[r2SCAN meta-GGA] I2Sr (space group Fm-3m), neutral Sr monovacancy (VSr), supercell of 24 atoms, under strontium-rich conditions: formation energy = 7.33 eV
[HSE06@PBE] Cd3SeTe2 (space group P3m1), (11-20)-oriented surface, 9.2 Å thick film: calculated min. direct gap = 1.944 eV
[DFT (PBE)] Sr2ZrTiO6 (space group I4/m), neutral Sr vacancy, 30-atom cell, from the pure elements (remark: doubtful: it includes the strain energy of another functional's geometry): formation energy = 8.50 eV
[DFT (PBEsol)] O4RuV (space group P2_1/c), (010)-oriented surface, 7.2 Å thick film: work function = 5.41 eV
[PBE+D3] ordered In0.5Ga0.5As (space group P3m1), neutral As antisite on the In site (AsIn), supercell of 36 atoms (remark: doubtful): total magnetic moment per cell = 0.002 μ_B
[DFT-LDA] AsCaMg2N (space group C2/m) (remark: doubtful: the cell and its end members may not have kept one structure): ΔE_mix vs. P-3m1 CaMg2N2 and P-3m1 CaMg2As2 = 163.6 meV per atom
[DFT (PBE)] Al3As2Sb (space group P3m1), (11-20)-oriented surface, 8.3 Å thick film: CBM depth below vacuum = 4.08 eV
[r2SCAN meta-GGA] As3In5N2 (space group R3m), (11-20)-oriented surface, 5.9 Å thick film (remark: doubtful: it includes the strain energy of another functional's geometry): surface energy γ = 0.49 J/m2
[DFT (PBE)] zinc-blende SiGe (space group F-43m), (110) surface, 5.9 Å film, hydrogen-capped: calculated min. direct gap = 1.623 eV
[BLYP] Fe2Mn (space group P-3m1), Al substituting for Mn, 11.1% Al (remark: not the ground state): near-Fermi-level density of states (DOS, window half-width ≈ 0.4 eV) = 1.355 states/eV per atom, spin polarisation of the electronic states near the Fermi level = -1.39 %, total magnetic moment per cell = 11.88 μ_B, maximum atom-resolved spin moment = 1.332 μ_B
[r2SCAN meta-GGA] ordered Ga0.8Al0.2P0.2As0.8 (space group Imm2): volume = 22.3 Å^3/atom
[DFT (PBE)] GaInO3 (space group R3c): theoretical density = 6.705 g/cm^3, average nearest-neighbour interatomic distance = 2.001 Å, lattice parameter along the a axis = 5.330 Å, cell parameter along the c axis = 14.04 Å, mean interatomic distance between gallium and its 6 nearest neighbouring atoms = 2.057 Å
[r2SCAN meta-GGA] LaO8ScTa2 (space group Cm) (remark: doubtful: it includes the strain energy of another functional's geometry): ΔE_mix vs. Cmc21 LaTaO4 and Cmc21 ScTaO4 = 15.42 meV per atom
[DFT-LDA] zinc-blende CuCl (space group F-43m), (110) surface, 9.4 Å film: CBM depth below vacuum = 4.39 eV
[DFT-LDA] RuTi (space group Pm-3m): formation energy from the elements = -0.77 eV atom⁻¹; vs measured: formation enthalpy = -154 kJ/mol (calorimetry)
[DFT (PBE)] AlCuNi (space group I4mm), (100)-oriented surface, 4.4 Å thick film (remark: doubtful): near-Fermi-level density of states (DOS, window half-width ≈ 0.2 eV) = 0.572 states/eV per atom
[PBE+D3(BJ)] NbS4Sn (space group P2/m), two-dimensional structure, N = 3 layers: cleaving energy = 0.43 J/m2
[DFT-LDA] CrGaMn2N (space group Pmm2): lattice parameter along the a axis = 3.696 Å, lattice parameter b = 3.715 Å, cell parameter along the c axis = 7.435 Å
[HSE06 hybrid DFT] ordered Ga0.2Al0.8P0.6Sb0.4 (space group R3m), (11-20)-oriented surface, 8.1 Å thick film: ionization energy = 5.50 eV
[r2SCAN meta-GGA] K (space group Im-3m), (110) surface, 3.7 Å film: near-Fermi-level density of states (DOS, window half-width ≈ 0.2 eV) = 0.704 states/eV per atom
[PBE0] ordered Sb2Se0.5Te2.5 (space group P1), neutral Te monovacancy (VTe) (site 4 of 5), supercell of 30 atoms: calculated widest band gap in the vicinity of the Fermi level = 0.953 eV, calculated gap between the highest occupied and lowest unoccupied levels = 0.953 eV
[PET-OMAD-S (machine-learned potential)] N2TaV (space group P31m): volume = 10.2 Å^3/atom
[DFT (PBEsol)] CoNiPd (space group P3m1), (11-20)-oriented surface, 3.9 Å thick film: near-Fermi-level density of states (DOS, window half-width ≈ 0.2 eV) = 1.427 states/eV per atom, spin polarisation of the electronic states near the Fermi level = -74.30 %, maximum atom-resolved spin moment = 2.014 μ_B
[HSE06@PBE] BeS2TeZn2 (space group Imm2), (010)-oriented surface, 3.9 Å thick film: calculated VBM–CBM gap = 2.78 eV